DFT results

[r²SCAN] ScFe2 [Fd-3m]: largest local moment = 2.45 μB, saturation magnetic polarisation J_s = 0.89 T, Fermi-level spin polarization magnitude = 29 %, E(lowest non-FM order) − E(FM) = 148 meV per magnetic atom [experimental value: ScFe2 (P63/mmc): net moment = 0.773 μB/atom (at 4 K, from magnetisation isotherms, on a powder)]
[r²SCAN] Ni₂PtGa [P4/mmm]: largest local moment = 0.51 μB, saturation magnetic polarisation J_s = 0.22 T, Fermi-level spin polarization magnitude = 55 %, E(lowest non-FM order) − E(FM) = 37 meV per magnetic atom
[r2SCAN+U] BiMnAlO₅ [Pbam]: largest local moment = 2.58 μB, saturation magnetic polarisation J_s = 0.00 T, E(lowest non-FM order) − E(FM) = -16 meV per magnetic atom
[r2SCAN+U] Na₄CuO₃ [Cc] (remark: the magnetic order is undecided): largest local moment = 0.59 μB, saturation magnetic polarisation J_s = 0.10 T, E(lowest non-FM order) − E(FM) = 0.0 meV per magnetic atom
[r²SCAN] Ca₅Si₂Sb [I4/mcm] (remark: the magnetic order is undecided): largest local moment = 0.05 μB, saturation magnetic polarisation J_s = 0.05 T, Fermi-level spin polarization magnitude = 13 %
[r2SCAN+U] Li4V7O12 [P-1]: largest local moment = 2.12 μB, saturation magnetic polarisation J_s = 0.05 T, E(lowest non-FM order) − E(FM) = -79 meV per magnetic atom
[GGA-PBEsol] Ni7Ge [Fm-3m]: largest local moment = 0.56 μB, saturation magnetic polarisation J_s = 0.34 T, Fermi-level spin polarization magnitude = 73 %, E(lowest non-FM order) − E(FM) = 12 meV per magnetic atom
[r2SCAN+U+rVV10] ZnMnCl4 [R-3m]: largest local moment = 4.47 μB, saturation magnetic polarisation J_s = 0.00 T, E(lowest non-FM order) − E(FM) = -2 meV per magnetic atom